Simulation summary

At the r2SCAN+rVV10 level, K2AgNbS4 in I-4 shows a calculated bandgap energy of 1.23 eV.
According to PBE, EuPb3 in Pm-3m has a volume per atom of 30.7 Å³ per atom. Experimentally, it has a volume of 29.74 Å³/atom (diffraction).
According to r²SCAN, Co2MnIn in Fm-3m has a ΔHf of 0.03 eV per atom.
According to PBE, CaYAsTe in P2_1/m has a ΔHf of -1.52 eV per atom.
At the PBE level, ordered MgIn2.5Ga0.5 in P4mm shows a total magnetic moment per atom of 0.00 μB/atom.
At the PBE level, CuCr2S4 in Cmmm shows a maximum magnetic moment on an individual atom of 2.86 μ_B, a Js of 0.00 T, a magnitude of the spin polarisation P at the Fermi energy of 0.0 % and an energy gain of the FM state over the most stable alternative spin configuration of -63 meV per magnetic atom. In experiments on CuCr2S4 (spinel, Fd-3m), the saturation moment per atom is 0.654 μB (4 K).
According to r2SCAN+rVV10, WSBr in F-43m has a calculated bandgap energy of 1.29 eV.
At the PBE level, LiLaO2 in P2_1/c shows a ΔHf of -2.80 eV per atom.
At the r²SCAN level, TlYSnS3 in P3m1 shows a density ρ of 5.36 g/cm³, a decomposition energy ΔEd (compound minus competing phases) of 47 meV atom⁻¹ and a cohesive energy Ec of 4.32 eV per atom.
According to r2SCAN+rVV10, Zn2P2S6 in C2/m has a calculated difference between the minimum direct gap and the fundamental band gap of the freestanding monolayer of 0.23 eV, a monolayer ionization potential of 6.34 eV, a work function difference ΔΦ between the two faces of a free-standing layer of 0.00 eV, a calculated Eg(monolayer) − Eg(bulk) of 0.21 eV and a net magnetic moment per unit area of a freestanding monolayer of 0 μB per nm².
At the r²SCAN level, Ag3PO4 in R3m shows a volume per atom of 14.1 Å³ per atom. In experiments on Ag3PO4 (P-43n), the volume is 13.68 Å³/atom (diffraction).
According to r2SCAN+D4, LuSc2Te2Br5 in P-1 has a volume per atom of 34.1 Å³ per atom.
At the HSE06 level, Sc2Se2S in Pmmm shows a calculated minimum direct band gap of 1.72 eV, a density ρ of 3.93 g/cm³ and a decomposition energy ΔEd (compound minus competing phases) of 36 meV atom⁻¹.
At the r²SCAN level, Ba2SiS4 in Ama2 shows a total magnetic moment per atom of 0.00 μB/atom.
At the r²SCAN level, BeB2C2 in P63/mmc shows a ΔHf of -0.12 eV per atom.
According to PBE, orthorhombic antiperovskite Sr3SiO has a total magnetic moment per atom of 0.00 μB/atom.
At the HSE06 level, NaLi2AlF6 in I4_1/acd shows a calculated minimum direct band gap of 9.90 eV.
At the r²SCAN level, Cs2NaLuF6 in Fm-3m shows a density ρ of 5.31 g/cm³, a decomposition energy ΔEd (compound minus competing phases) of -29 meV atom⁻¹ and a cohesive energy Ec of 4.77 eV per atom.
According to HSE06, Ba2P2S6 in P2_1/c has a calculated minimum direct band gap of 4.30 eV. As measured, it has a band gap of 4.3 eV (powder, 295 K, UV-vis diffuse reflectance).
According to r²SCAN, Co2Ni4B3 in I4/mcm has a density ρ of 8.29 g/cm³, a decomposition energy ΔEd (compound minus competing phases) of 13 meV atom⁻¹, a cohesive energy Ec of 5.42 eV per atom and a DOS at EF of 0.49 per eV per atom.
According to vdW-DF-cx, TiAs2Se2S3 in C2 has a volume per atom of 22.0 Å³ per atom.
According to r²SCAN, SrCu2As2 in I4/mmm has a ΔHf of -0.60 eV per atom.
According to r2SCAN+rVV10, Ni4SiSe2 in P21/m (remark: the magnetic order is undecided) has a total magnetic moment per atom of 0.01 μB/atom.
According to r2SCAN+rVV10, PbThF6 in P31c has a total magnetic moment per atom of 0.00 μB/atom.